First-principles data

formula & symmetry & theory & result & observed \\
\hline
HfMoSb$_4$ & Cm & r2SCANh & calculated direct band gap 0.08 eV; crystallographic density D$_x$ 9.21 g/cc; E$_{hull}$ (compound itself excluded from the hull) -8 meV per atom & - \\
C$_7$H$_2$N$_2$S$_2$F$_3$ & P-1 & HSE06+D3 & calculated direct band gap 1.92 eV; crystallographic density D$_x$ 1.90 g/cc; E$_{hull}$ (compound itself excluded from the hull) 365 meV per atom & - \\
LaNiIO6 & P312 & DFT-HSE06 & calculated direct band gap 3.97 eV & - \\
MgHg$_2$CdTe$_4$ & I-42m & r2SCAN+rVV10 & calculated direct band gap 0.72 eV & - \\
H-LaBO3 & P21/m & DFT-HSE06 & calculated direct band gap 6.56 eV; calculated band gap with SOC 6.23 eV; crystallographic density D$_x$ 5.11 g/cc; E$_{hull}$ (compound itself excluded from the hull) 10 meV per atom & density = 5.12 g/cm³ (high-temperature monoclinic, X-ray density) \\
SbSiTe3 & R-3 & DFT-HSE06 & calculated direct band gap 0.92 eV & band gap = 0.6 eV (powder, optical absorption edge) \\
monoclinic potassium hexafluoroyttrate & - & DFT-HSE06 & calculated direct band gap 8.84 eV; calculated band gap with SOC 8.74 eV & - \\
Sr$_2$Ti$_6$O$_{13}$ & C2/m & DFT-r2SCAN & calculated direct band gap 0.27 eV; calculated band gap with SOC 0.13 eV & - \\
CaSbS$_2$Br & C2/m & DFT-HSE06 & calculated direct band gap 2.39 eV & - \\
Fe$_4$Ta$_2$O$_9$ & Cc & r2SCAN+U & calculated direct band gap 2.48 eV & - \\
PdV$_2$O$_6$ & C2/c & DFT-HSE06 & calculated direct band gap 2.30 eV; crystallographic density D$_x$ 3.95 g/cc; E$_{hull}$ (compound itself excluded from the hull) 7 meV per atom & - \\
NaCdAs & P4/nmm & DFT-HSE06 & calculated direct band gap 0.44 eV & - \\
RbYMnWO$_6$ & P2$_1$ & DFT-HSE06 & calculated direct band gap 3.40 eV & - \\
CaBeAsF & P4/nmm & DFT-HSE06 & calculated direct band gap 1.82 eV & - \\
Ga2GeSe & I-42d & DFT-HSE06 & calculated direct band gap 1.05 eV; calculated band gap with SOC 0.94 eV & - \\
Ca$_2$As$_3$ & P2/c & DFT-HSE06 & calculated direct band gap 0.91 eV & - \\